DFT results

formula  space group  observed  functional  remark  m_spin(Ir) [Bohr magnetons]
cubic perovskite BaIrO₃  -  -  r2SCAN+rVV10  -  0.25
HoIr  #221  -  vdW-DF-cx  4f moments left out  0.00
B2 YIr  #221  -  rVV10  -  0.00
honeycomb Li₂IrO₃  -  ordered moment = 0.4 μB (for Ir, 5.9 K, neutron powder diffraction)  optB86b-vdW  -  0.51